formula & symmetry & case & theory & calculated energy gap [eV] & experimental value \\
\hline
Zr3O3N2 & Cmcm & start: r²SCAN & GW (G₀W₀@r2SCAN) & 4.36 & - \\
alpha-Li2O & - & - & HSE06 hybrid DFT & 6.67 & band gap 8.0 eV \\
Ni2N & P4/mmm & - & r2SCAN meta-GGA & 0.00 & - \\
CuHgSe2 & I-42d & - & HSE06 hybrid DFT & 0.00 & - \\
AgMg2GaSe4 & I-42m & - & G0W0 with spin-orbit coupling & 2.93 & - \\
cubic CdS & F-43m & - & HSE06 hybrid DFT & 2.10 & band gap 2.5 eV (β, zincblende) \\
Li2Ni7Ga3 & Fmmm & - & r2SCAN meta-GGA & 0.00 & - \\
Sr12Al14O33 & I-4 & - & r2SCAN0 & 3.77 & - \\
12R-Rb2LiFeF6 & - & - & r2SCAN+U & 3.50 & - \\
calcite (CaCO3) & - & start: r²SCAN & GW (G₀W₀@r2SCAN) & 8.85 & - \\
chalcopyrite CuAlS2 & - & - & r2SCANh & 3.00 & band gap 3.5 eV (chalcopyrite, 298 K) \\
Ca2LaCuF8 & I4/mmm & - & HSE06 hybrid DFT & 3.97 & - \\
Sr2Ga2S5 & Pbca & - & HSE06 hybrid DFT & 3.77 & - \\
ikunolite (Bi4S3) & R-3m & - & HSE06 hybrid DFT & 0.00 & - \\
MgZn3O4 & Pmn21 & - & HSE06 hybrid DFT & 3.21 & Mg0.25Zn0.75O (alloy, wurtzite, P63mc): band gap 3.8 eV (film, 300 K, optical absorption) \\
OsSbTe & P21/c & - & r2SCAN meta-GGA & 0.97 & - \\
Ga2SbP & I-42d & - & HSE06 hybrid DFT & 1.62 & - \\
LuAP (LuAlO3) & - & - & DD-RSH-CAM with spin-orbit coupling & 9.10 & - \\
K2SrMgSb2 & Pmc21 & - & HSE06 hybrid DFT & 1.30 & - \\
Cu3ScS3 & R-3 & - & HSE06 hybrid DFT & 1.95 & Cu3ScS3 (trigonal, P-3): band gap 1.86 eV (thermal gap from conductivity) \\
Cr3Si-type Nb3Sb & - & - & r2SCAN meta-GGA & 0.00 & band gap 0 eV (A15, a metal, no gap) \\
MgCd2Se2S & Cmc21 & - & HSE06 hybrid DFT & 2.41 & - \\
Pb3TiO5 & P4/nmm & - & r2SCAN+rVV10 & 1.72 & - \\
CrAsSe3 & C2/m & - & HSE06 hybrid DFT & 0.55 & - \\